DFT (PBE) predicts that PbZrO3 (P4mm, no. 99) has a V/N of 14.9 Å³/atom. In the lab, PbZrO3 (Pbam) shows a volume of 14.27 Å³/atom (100 K, diffraction).